Simulation summary

SrO in Pm-3m, at 15 GPa by rigid-ion Morse (force field) → V/N 13.2 Å³/atom; vs measured: SrO (Fm-3m) at ambient pressure: volume 14.99 Å³/atom (diffraction)
Ti6Al2O in P-3m1, trigonal by r²SCAN → V/N 15.1 Å³/atom
A15 Mo3Pt in Pm-3n by LDA → V/N 15.0 Å³/atom; vs measured: volume 15.50 Å³/atom (diffraction)
Zr4MoC4 in I4/m, tetragonal by PBEsol → V/N 13.3 Å³/atom
CaAu4In2 in I4/mmm, -3% biaxial strain in the (100) plane by PET-OMat-S (machine-learned potential) → V/N 20.8 Å³/atom
LaFeIrSi2 in F222, orthorhombic, atomic ordering with I-4m2 symmetry by PBEsol → V/N 16.6 Å³/atom
Ge3As2Sb in C2/m, monoclinic by HSE06+D3 → V/N 25.4 Å³/atom
VNO2F6 in C2/m, monoclinic by SevenNet-l3i5+D3(BJ) (machine-learned potential) (remark: doubtful: it relaxed to a cell whose proportions differ from the given one's by over 8%) → V/N 14.0 Å³/atom
Li2HgBr4 in Aem2 by PET-OMAD-S (machine-learned potential) → V/N 28.4 Å³/atom
Li2AgTaSeS3 in Cm, monoclinic, Cm chemical order, 50% hetero-pairs by PBEsol → V/N 24.7 Å³/atom
Ag2TeCl6 in R-3, rhombohedral, under biaxial strain of -1% in the (11-20) plane by PET-OMAD-S+D3(BJ) (machine-learned potential) → V/N 23.1 Å³/atom
Ba3Ta2CrO9 in P-3m1, +2% uniaxial strain along [0001] by r²SCAN → V/N 13.4 Å³/atom
ordered W0.5Mo0.5O3 in R3m, rhombohedral by PBEsol → V/N 14.0 Å³/atom
Sn3SeTe2 in P-3m1, trigonal, [0001] axis strained uniaxially by -1% by AM05 → V/N 30.0 Å³/atom
RuPd5 in C2/m, monoclinic, [100] axis strained uniaxially by -0.8% by PBEsol → V/N 14.2 Å³/atom
HfNbO4 in P-421m by PET-OMat-S (machine-learned potential) → V/N 12.6 Å³/atom
Sc4IrAg2Zn in R-3m, rhombohedral by BEEF-vdW → V/N 19.2 Å³/atom
AlB2-type niobium diboride by MS-B86bl → V/N 9.2 Å³/atom
CuSnSb2 in I-42d, -1.5% biaxial strain in the (001) plane by PBEsol → V/N 28.8 Å³/atom
C14H4Se12 in P21 by PET-OMat-S+D3(BJ) (machine-learned potential) → V/N 17.2 Å³/atom
La4Y2Ge3Se3 in C2/m, monoclinic by PBEsol → V/N 27.1 Å³/atom
C7H4Cl2O in P2_1, monoclinic, under biaxial strain of +1.5% in the (001) plane by HSE06+D3 → V/N 13.1 Å³/atom; vs measured: unstrained C7H4Cl2O (P21): volume 12.56 Å³/atom (120 K, diffraction)
RuCoNi2 in Imm2, orthorhombic, [001] axis strained uniaxially by +1.5% by PET-OMat-S (machine-learned potential) → V/N 11.7 Å³/atom
YPd5Al4 in P4/mmm, tetragonal by HSE03 → V/N 15.5 Å³/atom
neptunium monotelluride in Fm-3m, cubic by PET-OMat-S (machine-learned potential) → V/N 30.2 Å³/atom
Sb2InSn in Cmmm, orthorhombic by r²SCAN → V/N 28.6 Å³/atom
InCo4NiSe8 in F-43m, cubic by PBEsol → V/N 18.0 Å³/atom
Mn2Rh5Cu in I4/mmm, tetragonal, P = 16 GPa by PBEsol (remark: not the ground state) → V/N 12.2 Å³/atom
Co2Pt in P-3m1, trigonal by PET-OMat-S (machine-learned potential) → V/N 12.8 Å³/atom
WMo2Ni in R-3m, rhombohedral by r²SCAN → V/N 14.7 Å³/atom
Nb8Re in I4/mmm, tetragonal, P = 16 GPa by r2SCAN+rVV10 → V/N 16.2 Å³/atom
InGaO3 in Cmc2_1, orthorhombic by SevenNet-l3i5+D3(BJ) (machine-learned potential) → V/N 12.8 Å³/atom; vs measured: InGaO3 (P63/mmc): volume 11.42 Å³/atom (diffraction)